First-principles data

In experiments on FeAl (Pm-3m), the ordered moment is 0 μB (for Fe). FeAl (space group Pm-3m) was studied in rVV10, where its spin moment at the Fe site equals 0.70 Bohr magnetons. In the lab, MgFe2O4 (spinel, Fd-3m) shows an ordered moment of 2.48 μB (for Fe, Fe3+ on octahedral B site, 14 mol% Mg on A sites, neutron diffraction). Within optB86b-vdW, MgFe2O4 (space group Imma) is found to have a spin moment at the Fe site of 3.40 Bohr magnetons. rhombohedral LuFe₂O₄ (space group R3̄m, no. 166) was studied in PBE+D3 (remark: D3 may have made this false), where its spin moment at the Fe site equals 3.34 Bohr magnetons. cementite (triiron carbide) (space group Pnma, no. 62) was studied in r2SCANh, where its spin moment at the Fe site equals 2.78 Bohr magnetons. Experiment gives Fe3Ga (Fm-3m) an ordered moment of 1.5 μB (for Fe, 298 K, site A). Within r2SCAN+rVV10, D03 Fe₃Ga is found to have a spin moment at the Fe site of 2.68 Bohr magnetons. When FeGe (P213) is measured, the ordered moment is 1 μB (for Fe). B20 FeGe (space group P213) was studied in DFT-HSE06, where its spin moment at the Fe site equals 2.89 Bohr magnetons. In experiments on CuFe2S3 (Pnma), the ordered moment is 3.2 μB (orthorhombic cubanite, single crystal, for Fe, neutron diffraction). cubanite (CuFe₂S₃) was studied in PBE+D3 (remark: D3 may have made this false), where its spin moment at the Fe site equals 2.53 Bohr magnetons. Measurements on LaFeO3 (Pnma) find an ordered moment of 4 μB (for Fe, 290 K, neutron powder diffraction). orthorhombic LaFeO3 (space group Pnma) was studied in DFT-PBEsol, where its spin moment at the Fe site equals 2.38 Bohr magnetons.